DFT results

| crystal | symmetry | method | remark | net magnetic moment μ [Bohr magnetons per atom] | measured |
|---|---|---|---|---|---|
| RbAgBr3 | Pm-3m | r²SCAN+rVV10 | - | 0.00 | - |
| Li2CrHO2 | Immm | r2SCAN | - | 0.00 | - |
| monoclinic indium aluminum phosphide InAl$_3$P$_4$ | P2$_1$, No. 4 | r²SCANh | - | 0.00 | - |
| tetragonal silver vanadium selenide Ag$_5$V$_2$Se$_8$ | P-42m, No. 111 | PBEsol | - | 0.00 | - |
| orthorhombic lanthanum rhodium telluride LaRhTe | Pnma, No. 62 | PBE | - | 0.00 | - |
| monoclinic NaFeO$_2$ (sodium ferrite) | C2, No. 5 | r²SCAN+U | - | 0.00 | NaFeO2 (R-3m): saturation moment per atom = 1.25 μB (in a saturating field, pulsed-field magnetization to 25 T) |
| hexagonal vanadium aluminum nitride V$_5$Al$_3$N | P6$_3$/mcm, No. 193 | r2SCAN | - | 0.00 | - |
| hexagonal intermetallic LiRaIr | P6$_3$/mmc, No. 194 | r2SCAN | - | 0.00 | - |
| La2CuSbS5 | Ima2 | r2SCAN | - | 0.00 | - |
| orthorhombic PBrF$_2$ | Pnma, No. 62 | r²SCAN+D4 | - | 0.00 | - |
| K5Ni2O6 | Cm | r2SCAN | - | 0.00 | - |
| tetragonal scandium zirconium germanide ScZrGe | P4/nmm, No. 129 | r2SCAN | - | 0.00 | - |
| rhombohedral Ac$_2$TeI$_2$ | R-3m, No. 166 | PBE | - | 0.00 | - |
| rhombohedral cadmium manganese oxide CdMn$_4$O$_5$ | R-3m, No. 166 | r²SCAN+U | - | 0.00 | - |
| rhombohedral potassium thallium chromium chloride KTl$_2$CrCl$_6$ | R-3, No. 148 | r2SCAN | - | 0.30 | - |
| NaReGe4 | I4/mcm | r2SCAN | - | 0.00 | - |
| rhombohedral potassium lithium phosphide KLi$_2$P | R-3m, No. 166 | r2SCAN | - | 0.00 | - |
| hexagonal magnesium vanadium oxide MgV$_2$O$_3$ | P6$_3$/mmc, No. 194 | r²SCAN+U | - | 0.00 | - |
| triclinic sodium gadolinium chloride NaGdCl$_4$ | P-1, No. 2 | r2SCAN | - | 1.17 | - |
| tetragonal BaTbCuO$_5$B | P4bm, No. 100 | r2SCAN | 4f moments left out | 0.00 | - |
| monoclinic aluminum ruthenium oxide AlRuO$_4$ | C2/m, No. 12 | r2SCAN | - | 0.00 | - |
| monoclinic hafnium tantalum oxide Hf$_3$Ta$_2$O$_{11}$ | P2$_1$/c, No. 14 | HSE06 | - | 0.00 | - |
| hexagonal intermetallic CaLaSn | P6$_3$/mmc, No. 194 | r2SCAN | - | 0.00 | - |
| tetragonal potassium lanthanum manganese sulfide KLa$_2$MnS$_5$ | I4/mcm, No. 140 | r2SCAN | - | 0.44 | - |
| Sr3PbI4F4 | P4mm | HSE06+D3 | - | 0.00 | - |
| orthorhombic intermetallic YOs$_2$Ga$_3$ | Cmmm, No. 65 | r2SCAN | - | 0.00 | - |
| monoclinic scandium vanadium fluoride Sc$_3$V$_2$F$_{15}$ | P2/m, No. 10 | r²SCAN+U | - | 0.00 | - |
| monoclinic sodium lithium gadolinium oxide NaLiGd$_2$O$_4$ | P2$_1$, No. 4 | r2SCAN | - | 0.00 | - |
| Fe2UB6 | Immm, No. 71 | r2SCAN | the magnetic order is undecided | 0.00 | - |
| rhombohedral K$_4$SeS$_2$ | R-3m, No. 166 | r2SCAN | - | 0.00 | - |
| orthorhombic SnLi$_2$SeS$_2$ | Cmc2$_1$, No. 36 | r2SCAN | - | 0.00 | - |
| AgBiOTe | P4/nmm | r²SCAN+rVV10 | - | 0.00 | - |